Rb(H₂SeO₃)(HSeO₃) in P2₁2₁2₁ | GGA-PBE | lattice constant a: 6.092 Å | lattice parameter b: 6.568 Å | c lattice constant: 18.302 Å [experimental value: a = 5.919, b = 6.252, c = 17.951 Å (diffraction, on the paper's own axes)]
Ba₂YCu₃O₇ in Pmmm | r2SCAN+rVV10 | lattice constant a: 3.809 Å | lattice parameter b: 3.859 Å | c lattice constant: 11.550 Å [experimental value: a = 3.819, b = 3.883, c = 11.669 Å (295 K, on the paper's own axes)]
cubic perovskite KMnF₃ in Pm-3m | PBE+D3 | lattice constant a: 4.225 Å [experimental value: a = 4.189 Å (cubic perovskite, 298 K)]
ErCl₃ in C2/m | GGA-PBEsol | lattice constant a: 6.778 Å | c lattice constant: 6.765 Å | β: 108.81 degrees
β-NaFeO₂ | AM05 | lattice constant a: 5.674 Å | lattice parameter b: 7.017 Å | c lattice constant: 5.419 Å [experimental value: a = 5.672, b = 7.136, c = 5.377 Å (diffraction, on the paper's own axes)]
Sm2Ti2O5S2 in I4/mmm | GGA-PBEsol | lattice constant a: 3.801 Å | c lattice constant: 22.840 Å [experimental value: a = 3.819, c = 22.964 Å (diffraction)]
Ti₃GeC₂ in P6₃/mmc | GGA-PBE | lattice constant a: 3.096 Å | c lattice constant: 17.899 Å [experimental value: a = 3.07, c = 17.76 Å]
EuRu4Sb12 in Im-3 | RPBE | lattice constant a: 9.463 Å [experimental value: a = 9.288 Å (single crystal, 296 K, single-crystal X-ray diffraction)]